GeSiO4(100) surface (space group Pmn2_1), 4.2 Å thick
functional: PBE0@PBE
calculated Eg (direct): 2.787 eV

indium monotelluride (space group P6_3/mmc), free-standing 2D crystal, 1 ML
functional: hybrid DFT (HSE06)
calculated Eg (direct): 2.318 eV
measured: InTe (P63/mmc): band gap = 2.1 eV (film, 1 layer, scanning tunnelling spectroscopy)